Ruddlesden–Popper NaNdTiO4 (P4/nmm): calculated and measured properties

### Lattice constant a
| source | value | notes |
|---|---|---|
| DFT-PBEsol | 3.712 Å | calculated |
| experiment | 3.755 Å | single crystal, single-crystal X-ray diffraction |
| experiment | 3.76 Å | tetragonal, X-ray diffraction |

### Lattice constant c
| source | value | notes |
|---|---|---|
| DFT-PBEsol | 12.88 Å | calculated |
| experiment | 12.848 Å | - |
| experiment | 12.79 Å | tetragonal, X-ray diffraction |